Computed values

DFT (PBE) run on Hf3Pd2Si3 (space group Cmcm) finished: calculated energy band gap = 0.00 eV
r2SCAN+U run on CoLi2NiO4 (space group #74) finished: calculated energy band gap = 0.06 eV
HSE06 hybrid DFT run on BiCsF7In (space group #38) finished: calculated energy band gap = 5.32 eV
HSE06 hybrid DFT run on I6KSbSn (space group #149) finished: calculated energy band gap = 2.57 eV
HSE06 hybrid DFT run on rock-salt LiCl (space group Fm-3m) finished: calculated energy band gap = 7.78 eV [experimental value: band gap = 9.5 eV (approximate, exciton absorption not clearly separated, optical absorption)]
HSE06 hybrid DFT run on OsSe2 (space group Pa-3) finished: calculated energy band gap = 0.52 eV
r2SCAN+rVV10 run on FeMnRuSi (space group #216) finished: calculated energy band gap = 0.00 eV
HSE06 hybrid DFT run on BLi2O2 (space group #12) finished: calculated energy band gap = 3.99 eV
r2SCAN+rVV10 run on As2MnO6 (space group #162) finished: calculated energy band gap = 2.01 eV
HSE06 hybrid DFT run on CsF7Y2 (space group #65) finished: calculated energy band gap = 8.85 eV
r2SCAN meta-GGA run on B6CrGdRe (space group #44) finished: calculated energy band gap = 0.00 eV
HSEsol run on LiSn2Cl5 (space group P1) finished: calculated energy band gap = 3.25 eV
r2SCAN+rVV10 run on BaCrI6Rb2 (space group #14) finished: calculated energy band gap = 0.71 eV
r2SCANh run on CsCl-type ClTl finished: calculated energy band gap = 3.02 eV [experimental value: band gap = 3.2 eV (single crystal, luminescence excitation spectra)]
DFT (PBE) run on C3TaU2 (space group #164) finished: calculated energy band gap = 0.00 eV
HSE06 hybrid DFT run on O7Si2Y2 (space group #92) finished: calculated energy band gap = 6.94 eV
HSE06 hybrid DFT run on CdCsH3 (space group #221) finished: calculated energy band gap = 0.00 eV
HSE06 hybrid DFT run on AuClSe2 (space group #63) finished: calculated energy band gap = 0.00 eV
HSE06+D3 run on Se2Zr (space group #164) finished: calculated energy band gap = 0.55 eV [experimental value: band gap = 1.18 eV]
HSE06 hybrid DFT run on I6SrTh2 (space group #164) finished: calculated energy band gap = 0.63 eV
HSE06 hybrid DFT run on Na3O4V (space group #218) finished: calculated energy band gap = 5.40 eV
HSE06 hybrid DFT run on CeCs2F6Na elpasolite finished: calculated energy band gap = 4.46 eV
r2SCAN meta-GGA run on ScHfRh2 (space group Fm-3m) finished: calculated energy band gap = 0.00 eV
HSE06 hybrid DFT run on CsLuTe3Zn (space group #63) finished: calculated energy band gap = 2.13 eV
HSE06 hybrid DFT run on CuTe2Y (space group #156) finished: calculated energy band gap = 1.28 eV [experimental value: CuTe2Y (low-temperature trigonal, P-3m1): band gap = 0.6 eV (ceramic)]
r2SCAN meta-GGA run on BaFeH8 (space group #141), without spin polarization finished: calculated energy band gap = 2.41 eV
r2SCAN meta-GGA run on CrSi2-type HfSn2 finished: calculated energy band gap = 0.00 eV
r2SCAN meta-GGA run on Cu3LiS2 (space group #1) finished: calculated energy band gap = 0.76 eV
r2SCAN+U+rVV10 run on F24Fe8K3 (space group #221) finished: calculated energy band gap = 0.00 eV
r2SCAN meta-GGA run on AsAuCaPd2 (space group #129) finished: calculated energy band gap = 0.00 eV
HSE06 hybrid DFT run on AlBr2LiSe (space group #20) finished: calculated energy band gap = 4.85 eV
HSE06 hybrid DFT run on As2Na2SSe3 (space group #1) finished: calculated energy band gap = 1.79 eV